C10H20N6NiO8S2 (P-1): calculated and measured properties

Volume
- measured: 9.36 Å³/atom (293 K, diffraction)
- calculated, r2SCAN+rVV10: 8.83 Å³/atom
- calculated, MACE-MPA-0+D3(BJ) (machine-learned potential): 10.1 Å³/atom
- calculated, rVV10: 9.094 Å³/atom